Computed values

CaYAgS<sub>3</sub> (#11), (001) face, 8.8 Å thick layer
functional: DFT-r2SCAN
calculated minimum direct band gap: 1.682 eV

TlCdInBr<sub>6</sub>, (11-20)-cut slab, ~10 Å thick, outermost Br replaced by I
functional: DFT-HSE06
calculated minimum direct band gap: 3.494 eV

Na<sub>2</sub>HgF<sub>4</sub> (#12), (010) face, 5.1 Å thick layer
functional: DFT-HSE06
calculated minimum direct band gap: 3.355 eV

Rb<sub>2</sub>MgClBr<sub>3</sub> (#71), (100) face, 7.5 Å thick layer
functional: DFT-HSE06
calculated minimum direct band gap: 4.784 eV

HgZn<sub>3</sub>STe<sub>3</sub> (#38), (010) face, 17.0 Å thick layer
functional: HISS
calculated minimum direct band gap: 1.304 eV

WMoSSe<sub>3</sub> (#6), free-standing 2D crystal, 2-layer
functional: rev-vdW-DF2
calculated minimum direct band gap: 1.206 eV

ZnAl2Se4 (I-42m), (101) surface, 9.7 Å film
functional: DFT-r2SCAN
calculated minimum direct band gap: 2.573 eV
measured: bulk ZnAl2Se4 (I-4): band gap 3.52 eV (13 K, optical energy gap)

MgCd2Hg2S5 (I-4m2)
functional: HISS+SOC
calculated minimum direct band gap: 2.115 eV

YHOS (#11), (010) face, 3.9 Å thick layer
functional: SCAN+rVV10
calculated minimum direct band gap: 3.604 eV

Hf2STe3 (C2/m), sheet, 1 layer
functional: HSE06+D3(BJ)
calculated minimum direct band gap: 0.304 eV

Mg<sub>2</sub>Cd<sub>3</sub>S<sub>4</sub>Se (#160), (11-20) face, 6.2 Å thick layer
functional: DFT (LDA)
calculated minimum direct band gap: 2.170 eV

lapieite (CuNiSbS<sub>3</sub>), (001) face, 12.1 Å thick layer
functional: DFT-PBEsol
calculated minimum direct band gap: 0.464 eV

CaTiN2 (Pmmn)
functional: HISS
calculated minimum direct band gap: 2.530 eV

Bi<sub>2</sub>Se<sub>3</sub> (#11), (100) face, 21.7 Å thick layer
functional: mBEEF
calculated minimum direct band gap: 1.460 eV
measured: bulk Bi2Se3 (quintuple-layer structure, R-3m): band gap 0.3 eV (ARPES)

Ga<sub>3</sub>AlAs<sub>4</sub> (#156), (11-20) face, 8.0 Å thick layer
functional: PBE0@PBE
calculated minimum direct band gap: 2.999 eV
measured: Ga0.75Al0.25As (alloy, F-43m): band gap 1.81 eV (film, 300 K, direct, reflectivity)

InGa<sub>4</sub>P<sub>4</sub>As (#8)
functional: HISS+SOC
calculated minimum direct band gap: 2.426 eV

In<sub>2</sub>Ga<sub>3</sub>As<sub>2</sub>Sb<sub>3</sub> (#44)
functional: HISS
calculated minimum direct band gap: 0.580 eV
hole effective mass (harmonic mean over directions): 0.090 m0

Li2ZrO3 (Cmmm), (010) surface, 4.7 Å film
functional: vdW-DF-cx
calculated minimum direct band gap: 3.984 eV
measured: bulk Li2ZrO3 (C2/c): smallest direct gap 5.5 eV (powder, UV-vis diffuse reflectance)

ScAgTe<sub>2</sub>O<sub>8</sub> (#65)
functional: DFT-HSE06
calculated minimum direct band gap: 0.828 eV

Rh2S3 (Pbcn), (010) surface, 6.0 Å film
functional: HISS
calculated minimum direct band gap: 0.800 eV
measured: bulk Rh2S3 (Pbcn): band gap 0.8 eV (300 K, thermal activation)

CdGa<sub>2</sub>SnO<sub>6</sub> (#15), (001) face, 11.1 Å thick layer
functional: DFT (LDA)
calculated minimum direct band gap: 0.681 eV

Al2B3P4As (R3m)
functional: DFT-PBEsol
calculated minimum direct band gap: 1.299 eV

Na2MgSnSe4 (I-4), (100) surface, 13.8 Å film
functional: HISS
calculated minimum direct band gap: 2.959 eV

Sr2ScBiO6 (R-3)
functional: HSEsol
calculated minimum direct band gap: 3.922 eV